1. orthorhombic HfTiNbC$_{3}$ [No. 44]: r2SCAN B$_{0}$ 273 GPa
2. weberite-type Ag2NiCrF7 [Imma]: r²SCAN+U B$_{0}$ 85 GPa
3. tetragonal ZrZn$_{2}$Sn [No. 123]: r2SCAN B$_{0}$ 103 GPa
4. triclinic Dy$_{2}$CuGe$_{4}$O$_{12}$ [No. 2]: r2SCAN B$_{0}$ 103 GPa
5. HgCd2 [I4/mmm]: r²SCAN+rVV10 B$_{0}$ 56 GPa
6. tetragonal CuAlGeSe$_{4}$ [No. 82]: r²SCAN+rVV10 B$_{0}$ 49 GPa
7. hexagonal CaZn$_{2}$ [No. 194]: r2SCAN B$_{0}$ 55 GPa
8. orthorhombic MgRuGe [No. 62]: r²SCAN+rVV10 B$_{0}$ 136 GPa
9. cubic ZrTaTc$_{2}$ [No. 225]: r2SCAN B$_{0}$ 224 GPa
10. monoclinic Ca$_{4}$Ti$_{4}$O$_{11}$ [No. 6]: r2SCAN B$_{0}$ 162 GPa
11. tetragonal V$_{5}$SiB$_{2}$ [No. 140]: r2SCAN B$_{0}$ 240 GPa
12. monoclinic Zn$_{2}$NiSeO$_{6}$ [No. 15]: r²SCAN+U B$_{0}$ 165 GPa
13. LiZnInF6 [P321]: r²SCAN+rVV10 B$_{0}$ 75 GPa
14. L21 ScAu$_{2}$In: r2SCAN B$_{0}$ 117 GPa
15. orthorhombic BaLu$_{2}$Se$_{4}$ [No. 62]: r²SCAN+rVV10 B$_{0}$ 60 GPa
16. orthorhombic GdPd$_{2}$Ga [No. 62]: r2SCAN B$_{0}$ 115 GPa
17. hexagonal SrPd$_{5}$ [No. 191]: r²SCAN+rVV10 B$_{0}$ 128 GPa
18. monoclinic BiNiO$_{3}$ (bismuth nickelate) [No. 14]: r2SCAN B$_{0}$ 148 GPa
19. trigonal LaInTeO$_{6}$ [No. 163]: r2SCAN B$_{0}$ 133 GPa
20. tetragonal La$_{8}$Hf$_{15}$NbIr$_{16}$ [No. 115]: r2SCAN B$_{0}$ 139 GPa
21. cubic Zr$_{3}$Zn$_{3}$N [No. 227]: r2SCAN B$_{0}$ 139 GPa
22. tetragonal BaMg$_{2}$GaSi [No. 107]: r2SCAN B$_{0}$ 47 GPa
23. monoclinic Er$_{8}$Mn$_{3}$Mo$_{5}$O$_{28}$ [No. 5]: r²SCAN+U B$_{0}$ 177 GPa
24. α-aluminium oxyhydroxide: r2SCAN B$_{0}$ 155 GPa; vs measured: bulk modulus = 145.3 GPa (ultrasonics by Haussühl)
25. Ho4RhGa12 [Im-3m]: r2SCAN B$_{0}$ 92 GPa
26. tetragonal Ba$_{4}$Ga$_{4}$SnSe$_{12}$ [No. 114]: r²SCAN+rVV10 B$_{0}$ 36 GPa
27. pyrite-type MgSe$_{2}$: r2SCAN B$_{0}$ 55 GPa
28. monoclinic NaBiSeS [No. 12]: r²SCAN+rVV10 B$_{0}$ 34 GPa
29. rhombohedral Y$_{2}$AuAl$_{6}$Ge$_{4}$ [No. 166]: r2SCAN B$_{0}$ 87 GPa
30. monoclinic NaTmW$_{2}$O$_{8}$ [No. 13]: r2SCAN B$_{0}$ 102 GPa
31. half-Heusler lithium zinc nitride: r2SCAN B$_{0}$ 129 GPa
32. strontium pyroantimonate weberite: r2SCAN B$_{0}$ 149 GPa